{"compound": "Rb3Cl2Br", "space_group": "P-6m2", "system": "+1.2% [0001] uniaxial strain", "method": "DFT-PBE", "computed smallest direct gap [eV]": 4.175}
{"compound": "BN", "space_group": "P-6m2", "system": "+2% equibiaxial strain in (0001)", "experiment": "BN (hexagonal (layered), P63/mmc): smallest direct gap = 6.42 eV (film, 300 K, photocurrent excitation spectroscopy)", "method": "GW (G0W0@PBE)", "computed smallest direct gap [eV]": 5.903}
{"compound": "Ti2N2O", "space_group": "Cc", "system": "-3.6% equibiaxial strain in (001)", "method": "DFT-PBE", "computed smallest direct gap [eV]": 1.599}
{"compound": "BiOBr", "space_group": "Pnma", "system": "+2.25% biaxial strain in the (001) plane", "experiment": "unstrained BiOBr (P4/nmm): smallest direct gap = 3.0 eV (293 K, optical absorption)", "method": "rVV10", "computed smallest direct gap [eV]": 2.745}
{"compound": "ordered Mg0.5Zn0.5O", "space_group": "Pm", "system": "-2.25% equibiaxial strain in (001)", "experiment": "Mg0.5Zn0.5O (alloy, P63mc): band gap = 4.5 eV (film)", "method": "DFT-PBE", "computed smallest direct gap [eV]": 1.732}
{"compound": "MgO", "space_group": "Fm-3m", "system": "+1% uniaxial strain along [111]", "experiment": "unstrained MgO (Fm-3m): band gap = 7.8 eV", "method": "WC", "computed smallest direct gap [eV]": 4.580}
{"compound": "rhombohedral CsGeCl3", "space_group": "R3m", "system": "+1.5% equibiaxial strain in (0001)", "method": "DFT (r2SCAN)", "computed smallest direct gap [eV]": 2.553}
{"compound": "InB7N8", "space_group": "Amm2", "method": "PBE0@PBE", "computed smallest direct gap [eV]": 2.814}
{"compound": "Sb2O2Te", "space_group": "R3m", "method": "rev-vdW-DF2", "computed smallest direct gap [eV]": 0.823}
{"compound": "VFeTiO5", "space_group": "Cm", "method": "DFT-PBEsol", "remark": "doubtful: the gap is so narrow that the bands may be crossed or inverted", "computed smallest direct gap [eV]": 0.115}
{"compound": "Ga5Al2SbAs6", "space_group": "R3m", "method": "DFT (r2SCAN)", "computed smallest direct gap [eV]": 0.178}
{"compound": "MgZn3O4", "space_group": "I-42m", "system": "+1.5% biaxial strain in the (100) plane", "experiment": "MgZn3O4 (alloy, P63mc): band gap = 3.83 eV (film, optical absorption)", "method": "DFT-PBE", "computed smallest direct gap [eV]": 1.225}
{"compound": "MgZnSi2O6", "space_group": "R3", "method": "HSE06@PBE", "computed smallest direct gap [eV]": 6.787}
{"compound": "GeSi2", "space_group": "I-4m2", "system": "-0.5% biaxial strain in the (001) plane", "method": "hybrid DFT (HSE06)", "computed smallest direct gap [eV]": 1.230}
{"compound": "Hf2ZrSiO8", "space_group": "I-4m2", "system": "-0.75% biaxial strain in the (001) plane", "method": "DFT (r2SCAN)", "computed smallest direct gap [eV]": 4.728}
{"compound": "zinc-blende MgSe", "space_group": "F-43m", "experiment": "band gap = 4.05 eV (zinc blende, 300 K)", "method": "HSE06@PBE", "computed smallest direct gap [eV]": 3.555}
{"compound": "CsYHgSe3", "space_group": "Cmcm", "system": "+1% equibiaxial strain in (001)", "experiment": "unstrained CsYHgSe3 (Cmcm): band gap = 2.54 eV (single crystal, (001) face, single-crystal optical absorption)", "method": "DFT (r2SCAN)", "computed smallest direct gap [eV]": 1.836}
{"compound": "ordered AlSe0.5S0.5", "system": "two-dimensional structure, in-plane strain: +1%, biaxial", "method": "revPBE", "computed smallest direct gap [eV]": 2.683}
{"compound": "GeSiN2O", "space_group": "P2_1", "method": "HSE06@PBE", "computed smallest direct gap [eV]": 5.285}
{"compound": "TiF2Cl2", "space_group": "Cmmm", "system": "-1% equibiaxial strain in (010)", "method": "PBE0", "computed smallest direct gap [eV]": 3.338}
{"compound": "Ga4TeSeS2", "space_group": "P3m1", "method": "r2SCAN+D4", "computed smallest direct gap [eV]": 0.447}
{"compound": "ordered Cd0.75Zn0.25Se", "space_group": "P2_1", "system": "+1.5% [001] uniaxial strain", "method": "HSE06@PBE", "computed smallest direct gap [eV]": 1.540}
{"compound": "thortveitite-type Mg2As2O7", "space_group": "C2/m", "system": "-1% biaxial strain in the (001) plane", "method": "PBE0@PBE", "computed smallest direct gap [eV]": 5.735}
{"compound": "CaTe", "space_group": "P6_3/mmc", "method": "MS2", "computed smallest direct gap [eV]": 2.276}
{"compound": "LaAlO3", "space_group": "I4/mcm", "experiment": "LaAlO3 (R-3c): band gap = 5.6 eV (single crystal, optical measurement)", "method": "DFT (LDA)", "computed smallest direct gap [eV]": 3.408}
{"compound": "AlN", "system": "two-dimensional structure", "method": "rev-vdW-DF2", "computed smallest direct gap [eV]": 3.472}
{"compound": "SrAl2Te4", "space_group": "I422", "method": "DFT-PBEsol", "computed smallest direct gap [eV]": 1.469}
{"compound": "CsNaMgSe2", "space_group": "P-4m2", "method": "HSE06@PBE", "computed smallest direct gap [eV]": 2.572}
{"compound": "ordered Ge0.625Si0.375", "space_group": "P3m1", "method": "GW (G0W0@PBE)", "computed smallest direct gap [eV]": 0.870}
{"compound": "ordered Mo0.5W0.5O3", "space_group": "Amm2", "system": "-1.6% equibiaxial strain in (001)", "method": "HSE06@PBE", "computed smallest direct gap [eV]": 3.200}
{"compound": "rhombohedral BaTiO3", "experiment": "BaTiO3 (P4mm): smallest direct gap = 3.05 eV (298 K, optical absorption)", "method": "PBEsol0", "computed smallest direct gap [eV]": 5.237}
{"compound": "In4Ga4SSe7", "space_group": "P3m1", "system": "-0.75% equibiaxial strain in (0001)", "method": "r2SCAN+D3(BJ)", "computed smallest direct gap [eV]": 1.097}